Calculated properties

Compound	Space group	Case	Theory	Remark	Result	experiment
PtAu	Imma	-	GGA-PBEsol	-	formation energy 0.1 eV/atom	-
GaIn2Sb3	I-4m2	-	PET-OMat-S (machine-learned potential)	-	volume 34 Å³/atom	-
B2NAs	P-4m2	-	LDA	-	volume 9 Å³/atom	-
Mg3Sb2	P-3m1	-2.25% biaxial strain in the (0001) plane	r²SCAN	-	lowest optical phonon at the zone centre (negative if imaginary) 81.84 cm⁻¹	-
Zn2SeTe	P-4m2	-	r²SCAN	doubtful: it includes the strain energy of another functional's geometry	formation energy -0.7 eV/atom	-
GaInO2	P4mm	-	vdW-DF-C09	doubtful: it relaxed to a cell whose proportions differ from the given one's by over 8%	volume 15 Å³/atom	-
Ca6SnGeO2	P4/mmm	+1.2% biaxial strain in the (001) plane	HSE06	-	theoretical band gap 0.3 eV	-
NiO	R-3m	+1% biaxial strain in the (11-20) plane	rigid-ion Morse (force field)	-	energy relative to the unstrained cell 2.173 meV/atom; mean in-plane stress, positive in tension 3.733 GPa	-
NiAg2Ge	P3m1	at a pressure of 5 GPa	GGA-PBE	-	lattice constant a 2.900 Å; lattice constant c 8.416 Å; density 9.404 g/cm³; mean distance to the nearest neighbour 2.558 Å; mean distance from the Ni site to its 12 nearest neighbours 2.714 Å	-
GaNbC2	P63mc	-	PET-OMat-S+D3(BJ) (machine-learned potential)	-	bulk modulus 155 GPa	-
InBCO	-	sheet	LDA	-	theoretical band gap 0.7 eV	-
Swarts reagent	Pm-3m	-	PET-MAD-S 1.6 (machine-learned potential)	without LO-TO splitting	highest zone-center phonon 131 cm-1	-
hcp hafnium metal	-	-	MACE-MPA-0 (machine-learned potential)	-	volume 22 Å³/atom	volume = 22.35 Å³/atom (diffraction)
Pt2ZnHgF12	P-1	-	GGA-PBEsol	-	bulk modulus 54 GPa	-
NbCo2Al	P4/mmm	-	revPBE	doubtful: it includes the strain energy of another functional's geometry	formation energy -0.3 eV/atom	-
Ta2LiRbO6	R32	in the KLiTa2O6 lattice	HSE06@PBE	-	theoretical band gap 4.3 eV	-
NaCl-type scandium monoarsenide	-	-	GGA-PBEsol	-	bulk modulus 94 GPa	-
TlV4O10	C2/m	-	r²SCAN	-	magnetic moment 0.1 μB/atom	-
CdPtLa2Ge2	P-6m2	-	LAK	doubtful	density of states within about 0.2 eV of the Fermi level 0.334 states/eV per atom	-
lead monoselenide	-	2D sheet	PW91	-	lowest optical phonon at the zone centre (negative if imaginary) 34.80 cm⁻¹	-
AlPb2NbO6	Pmm2	on the lattice of ScPb2NbO6	MS2	doubtful	electron effective mass 1.30 m_e	-
titanium(IV) selenide	Pa-3	at a pressure of 2 GPa	PBE+D3(BJ)	-	density 5.723 g/cm³; mean distance to the nearest neighbour 2.551 Å; shortest distance from Ti to another atom 2.551 Å	TiSe2 (hexagonal, P-3m1) at ambient pressure: density = 5.26 g/cm³
indium(II) telluride	Fm-3m	-	GGA-PBE	-	volume 31 Å³/atom	volume = 29.22 Å³/atom (diffraction)
SnGeSi2O8	Cmm2	ε_biax = -0.8% in the (100) plane	GGA-PBEsol	-	hole mass (harmonic mean over directions) 1.357 m_e; energy relative to the unstrained cell 2.645 meV/atom; mean in-plane stress, positive in tension -5.309 GPa	-